Computed values

- LuSb2O4Cl (space group P4/mmm): r²SCAN cell volume per atom 15.3 Å³ per atom
- Sn6SiC (space group P3m1): GGA-PBEsol lowest zone-center optical phonon frequency (negative if imaginary) 22.67 cm^-1
- Pb2GeSSe5 (space group P3m1): rVV10 near-Fermi-level density of states (DOS, window half-width ≈ 0.2 eV) 0.657 states/eV per atom
- AgInGeS4 (space group I-4): MS-B86bl (remark: doubtful) direction-averaged hole mass m_h (harmonic mean) 1.090 m₀
- Ca3W2O9 (space group R-3m): PET-MAD-S 1.6+D3(BJ) (machine-learned potential) elastic stiffness coefficient c44 32.94 GPa, Poisson's ratio from the Hill-averaged bulk and shear moduli 0.315
- BaHfP2O8 (space group P-3m1), -0.75% biaxial strain in the (0001) plane: r²SCAN out-of-plane strain normal to (0001) 0.604 %
- CsK3AuCl3 (space group Pm-3m), -1.5% biaxial strain in the (111) plane: r²SCAN (remark: without LO-TO splitting) highest optical phonon frequency at Γ 166 cm^-1
- BaSrZnAg (space group F-43m): MS2 formation energy -0.11 eV/atom
- VRh (space group Pm-3m): r²SCAN near-Fermi-level density of states (DOS, window half-width ≈ 0.2 eV) 1.126 states/eV per atom, average electron speed at the Fermi level 3.324 10⁵ m/s, spin polarization around the Fermi energy 78.04 %, largest on-site spin moment 1.583 Bohr magnetons
- Cd5Se3Te2 (space group R3m), -0.75% uniaxial strain along [0001]: HSE a 4.472 Å, unit-cell edge length c 54.29 Å, ρ 5.584 g/cm3, mean NN distance 2.690 Å, shortest Se–neighbor distance in the first coordination shell 2.649 Å, distance from selenium to the furthest atom in its first coordination sphere 2.700 Å
- Zn4SSe3 (space group Cm): GGA-PBEsol lowest zone-center optical phonon frequency (negative if imaginary) 55.22 cm^-1, mean electronic dielectric constant ε_∞ 7.089, orientationally averaged refractive index in the long-wavelength limit 2.663
- Ta2MoLi (space group P4/mmm): DFT-LDA formation energy 0.21 eV/atom
- Ba2AgCuS4 (space group C2/m), on the lattice of Sr2AgCuS4: GGA-PBEsol lowest zone-center optical phonon frequency (negative if imaginary) -63.73 cm^-1
- Hf2CrN (space group Immm), on the lattice of Hf2TiN: GGA-PBEsol lowest zone-center optical phonon frequency (negative if imaginary) 121.9 cm^-1
- Be3Hg2ZnS6 (space group P3m1): HSE theoretical minimum direct energy gap 1.115 eV
- Nb4Co (space group Fmmm): GGA-PBEsol lowest zone-center optical phonon frequency (negative if imaginary) 81.81 cm^-1
- TeSe2 (space group C2), +0.8% uniaxial strain along [010]: optPBE-vdW (remark: doubtful: it relaxed to a cell whose proportions differ from the given one's by over 8%) cell volume per atom 30.0 Å³ per atom
- SnGe2C5 (space group R3m): HSE (remark: doubtful: it includes the strain energy of another functional's geometry) formation energy 1.08 eV/atom
- In6Te3SeS2 (space group P1): PBEsol+D3 m_e* 0.19 m₀
- MgScCo3Ni (space group R3m): r²SCAN formation energy -0.23 eV/atom
- Al6MoWCo4 (space group I4/mmm): MS2 near-Fermi-level density of states (DOS, window half-width ≈ 0.4 eV) 0.484 states/eV per atom, spin polarization around the Fermi energy 20.79 %, largest on-site spin moment 0.606 Bohr magnetons
- H8PNF2 (space group F-43m): AFQMC cohesion energy 3.091 eV/atom
- Ti2V2CN3 (space group Cmmm): HSE theoretical band gap E_g 0.00 eV
- Pt6AuSb (space group Fm-3m): SCAN cell volume per atom 15.7 Å³ per atom
- NbNi3 (space group P6_3/mmc): DFT-LDA (remark: doubtful: it includes the strain energy of another functional's geometry) formation energy -0.33 eV/atom [experiment: NbNi3 (δ): formation enthalpy = -130 kJ/mol]
- Cu2HgSiSe4 (space group I-42m), -3% biaxial strain in the (001) plane: HISS+SOC theoretical minimum direct energy gap 1.674 eV, strain-induced change in total energy 11.24 meV atom⁻¹, average in-plane stress (σ_xx + σ_yy)/2 (tensile > 0) -2.743 GPa
- NaLiTa2S4 (space group P-3m1): SCAN m_e* 0.52 m₀
- LuSc2InN4 (space group Pmmm): r²SCAN ρ 7.405 g/cm3, mean NN distance 2.293 Å, a 3.264 Å, b lattice parameter 4.628 Å, unit-cell edge length c 6.470 Å, average Lu-site bond length (6 nearest neighbors) 2.299 Å
- In5AlN3As3 (space group P3m1): GGA-PBEsol formation energy 0.05 eV/atom
- TiFe4Au (space group F-43m): r2SCAN+rVV10 (remark: doubtful) cell volume per atom 13.3 Å³ per atom
- ZnCdSSe (space group Cm), +1% biaxial strain in the (001) plane: HISS theoretical minimum direct energy gap 2.554 eV [experiment: Cd0.5Zn0.5S0.5Se0.5 (wurtzite, P63mc): band gap = 2.43 eV (film, 300 K, optical transmission)]
- Au7Co (space group Fm-3m): r²SCAN (remark: not the ground state) total magnetic moment per atom 0.26 μ_B/atom